Computed values

r2SCAN gives KLi6TaO6 (#166) a shear modulus of 54.5 GPa, a Young's modulus of 139 GPa, a Poisson ratio of 0.27, a density of 4.27 g/cm³, a hydrostatic bulk modulus of 103 GPa and a universal anisotropy index of 1.3.

r2SCAN gives MgZr5Al3 (P63/mcm) a shear modulus of 63.4 GPa, a Young's modulus of 157 GPa, a Poisson ratio of 0.24, a density of 5.12 g/cm³, a hydrostatic bulk modulus of 101 GPa and a universal anisotropy index of 0.11.

r2SCAN+rVV10 gives Y4PtAsTe2 (#10) a shear modulus of 35.6 GPa, a Young's modulus of 91.5 GPa, a Poisson ratio of 0.28, a density of 6.80 g/cm³, a hydrostatic bulk modulus of 70.4 GPa and a universal anisotropy index of 0.99.

r2SCAN predicts that Ca6TiO8 (Fm-3m) has a shear modulus of 77.8 GPa, a Young's modulus of 190 GPa, a Poisson ratio of 0.22, a density of 3.31 g/cm³, a hydrostatic bulk modulus of 115 GPa and a universal anisotropy index of 0.01.

r2SCAN gives LaHTe (#187) a shear modulus of 44.4 GPa, a Young's modulus of 108 GPa, a Poisson ratio of 0.22, a density of 6.41 g/cm³, a hydrostatic bulk modulus of 63.6 GPa and a universal anisotropy index of 0.02.

r2SCAN gives Ni3RhPd (#2) a shear modulus of 88.0 GPa, a Young's modulus of 232 GPa, a Poisson ratio of 0.32, a density of 10.4 g/cm³, a hydrostatic bulk modulus of 212 GPa and a universal anisotropy index of 0.78.

r2SCAN predicts that D03 FeCo3 has a shear modulus of 103 GPa, a Young's modulus of 264 GPa, a Poisson ratio of 0.28, a density of 8.64 g/cm³, a hydrostatic bulk modulus of 204 GPa and a universal anisotropy index of 1.0.

Experimentally, MgAgSb (I-4c2) has a Young's modulus of 55 GPa (polycrystal, nanostructure, indentation). r2SCAN predicts that beta-MgAgSb (#129) has a shear modulus of 17.8 GPa, a Young's modulus of 48.8 GPa, a Poisson ratio of 0.37, a density of 6.33 g/cm³, a hydrostatic bulk modulus of 61.4 GPa and a universal anisotropy index of 2.4.

When Sm2Si2O7 (P21/c) is measured, the density is 5.23 g/cm³ (type G (pseudo-orthorhombic, P21/n), powder, X-ray density). r2SCAN predicts that Sm2Si2O7 (#14) has a shear modulus of 55.0 GPa, a Young's modulus of 142 GPa, a Poisson ratio of 0.29, a density of 5.89 g/cm³, a hydrostatic bulk modulus of 111 GPa and a universal anisotropy index of 1.5.

r2SCAN predicts that Y3MgO (#221) has a shear modulus of 52.6 GPa, a Young's modulus of 128 GPa, a Poisson ratio of 0.21, a density of 4.51 g/cm³, a hydrostatic bulk modulus of 73.9 GPa and a universal anisotropy index of 0.12.

r2SCAN predicts that Mg5PdAu4 (#123) has a shear modulus of 31.6 GPa, a Young's modulus of 85.2 GPa, a Poisson ratio of 0.35, a density of 9.85 g/cm³, a hydrostatic bulk modulus of 94.9 GPa and a universal anisotropy index of 3.6.

r2SCAN predicts that Ag2AlAsS4 (#1) has a shear modulus of 10.8 GPa, a Young's modulus of 28.7 GPa, a Poisson ratio of 0.32, a density of 4.09 g/cm³, a hydrostatic bulk modulus of 23.2 GPa and a universal anisotropy index of 2.2.

In the lab, SnO2 (Pa-3) shows a bulk modulus of 252 GPa (powder, multi-anvil X-ray diffraction). In the lab, SnO2 (P42/mnm) shows a Young's modulus of 236 GPa (298 K) and a Poisson's ratio of 0.29 (298 K). In the lab, SnO2 (cassiterite (rutile structure), P42/mnm) shows a shear modulus of 101.8 GPa (298 K, isotropic average). In the lab, SnO2 (tetragonal, hexagonal or orthorhombic) shows a density of 6.95 g/cm³. r2SCAN gives pyrite-type SnO2 (Pa-3) a shear modulus of 117 GPa, a Young's modulus of 301 GPa, a Poisson ratio of 0.28, a density of 7.54 g/cm³, a hydrostatic bulk modulus of 229 GPa and a universal anisotropy index of 0.01.

r2SCAN predicts that BaCu(CO3)F2 (#176) has a shear modulus of 35.9 GPa, a Young's modulus of 92.4 GPa, a Poisson ratio of 0.29, a density of 5.01 g/cm³, a hydrostatic bulk modulus of 70.9 GPa and a universal anisotropy index of 0.14.

r2SCAN predicts that Mg4FeRh5 (#123) has a shear modulus of 74.1 GPa, a Young's modulus of 189 GPa, a Poisson ratio of 0.28, a density of 7.67 g/cm³, a hydrostatic bulk modulus of 141 GPa and a universal anisotropy index of 0.21.

r2SCAN gives Sm3Os (#62) a shear modulus of 24.3 GPa, a Young's modulus of 64.1 GPa, a Poisson ratio of 0.32, a density of 9.42 g/cm³, a hydrostatic bulk modulus of 58.4 GPa and a universal anisotropy index of 0.36.